Simulation summary

As measured, unstrained BaSi2 (phase not stated) has a band gap of 1.3 eV (approximate value). Within HSEsol, trigonal BaSi2 (P-3m1) (+1.5% biaxial strain in the (10-10) plane) is found to have a calculated bandgap of 0.0 eV.

Within GGA-PBEsol, CaZn2As2 (P-3m1) (-1% biaxial strain in the (0001) plane) is found to have an ε_zz (z normal to the (0001) plane) of 0.566 %.

Within GGA-PBEsol, rhombohedral magnesium mercury zinc sulfide (MgHgZn3S5) (R3m, #160) is found to have a Debye temperature derived from elastic moduli of 282.4 K.

Within GW (G0W0@r2SCAN), RbIrS2 (R3m) is found to have a calculated bandgap of 2.2 eV.

Within GGA-PBEsol, monoclinic bismuth tantalate (C2, #5) is found to have a 50th-percentile optical transition energy of 5.746 eV.

orthorhombic ZnSbTe (Pmn2_1, #31) was studied in PET-OMat-S (machine-learned potential), where its lowest optical-branch frequency at the BZ center (negative for an imaginary mode) equals 35.95 cm^-1.

orthorhombic caesium selenide (Fdd2, #43) was studied in GGA-PBEsol, where its ε_∞ (isotropic average) equals 3.978, its directionally averaged long-wavelength refractive index equals 1.994 and its lowest optical-branch frequency at the BZ center (negative for an imaginary mode) equals 14.56 cm^-1.

Within GGA-PBEsol, trigonal Li2Ta2SeS3 (P3m1, #156) is found to have a bulk modulus K of 87 GPa.

orthorhombic TaPd2 intermetallic (Immm, #71) (-2.25% biaxial strain in the (100) plane, other dimensions held) was studied in GGA-PBEsol, where its lowest optical-branch frequency at the BZ center (negative for an imaginary mode) equals 134.0 cm^-1.

trigonal SrLaPt2Zn2 intermetallic (P-3m1, #164) was studied in BEEF-vdW, where its ΔE_f equals -0.8 eV atom⁻¹.

Tl2SrPb2Se4 (C2/m) was studied in r²SCAN (remark: without LO-TO splitting), where its highest optical phonon frequency at Γ equals 169 cm^-1.

RuPd5GeSi2 (Amm2) was studied in r²SCAN, where its electronic DOS in a window of about ±0.2 eV centered on the Fermi energy equals 0.449 states/eV per atom.

Within r²SCAN, tetragonal MoIr intermetallic (P4/mmm, #123) is found to have an electronic DOS in a window of about ±0.2 eV centered on the Fermi energy of 0.473 states/eV per atom and a mean magnitude of the group velocity on the Fermi surface of 7.773 10⁵ m/s.

CuAlTe2 (R3m) was studied in GGA-PBEsol, where its bulk modulus K equals 56 GPa.

Experimentally, SiO2 (P3221) at ambient pressure has a volume of 12.56 Å³/atom (298 K, diffraction). Within AM05, pyrite-type SiO2 (Pa-3) (at 1.5 GPa) is found to have a volume of 7 Å³ per atom.

Within r²SCAN, PtNiAl2 (P4/mmm) is found to have a volume of 13 Å³ per atom.

Within GGA-PBEsol, cubic Ba2Au intermetallic (Fm-3m, #225) is found to have a Debye temperature derived from elastic moduli of 100.4 K.

trigonal LaYZn2In2 intermetallic (P-3m1, #164) was studied in PET-OMAD-S (machine-learned potential), where its G_H equals 37.18 GPa, its Young's modulus (Voigt–Reuss–Hill average) equals 93.02 GPa, its elastic modulus C11 equals 128.5 GPa, its elastic modulus C12 equals 42.19 GPa, its elastic modulus C13 equals 38.01 GPa and its elastic modulus C33 equals 81.42 GPa.

3R-molybdenum disulphide (R3m, #160) (+1% uniaxial strain along [0001]) was studied in GFN1-xTB (tight binding) (remark: doubtful: it relaxed to a cell whose proportions differ from the given one's by over 8%), where its strain-induced change in total energy equals 0.382 meV atom⁻¹ and its σ_uniaxial (tensile > 0) equals 0.658 GPa.

Within r2SCAN+SOC, trigonal SrYPt2Ga2 intermetallic (P-3m1, #164) is found to have a ΔE_f of -1.0 eV atom⁻¹.

Within GGA-PBEsol, orthorhombic W2AuPd3 intermetallic (Pmm2, #25) is found to have an electronic DOS in a window of about ±0.2 eV centered on the Fermi energy of 0.515 states/eV per atom.

YRu (Pm-3m) was studied in GGA-PBEsol, where its bulk modulus K equals 124 GPa.

tetragonal TaSc2Ru3 intermetallic (P4/mmm, #123) was studied in HSE, where its elastic modulus C33 equals 347.8 GPa, its elastic modulus C44 equals 82.63 GPa, its Voigt-Reuss-Hill Poisson ratio ν_VRH equals 0.272, its longitudinal sound velocity v_l (polycrystalline) equals 5.773 km/s, its transverse elastic wave velocity in the polycrystal equals 3.230 km/s and its Debye temperature derived from elastic moduli equals 424.6 K.

Ba2CaAu (Amm2) was studied in MACE-MPA-0 (machine-learned potential) (remark: doubtful: it relaxed to a cell whose proportions differ from the given one's by over 8%), where its bulk modulus K equals 16 GPa.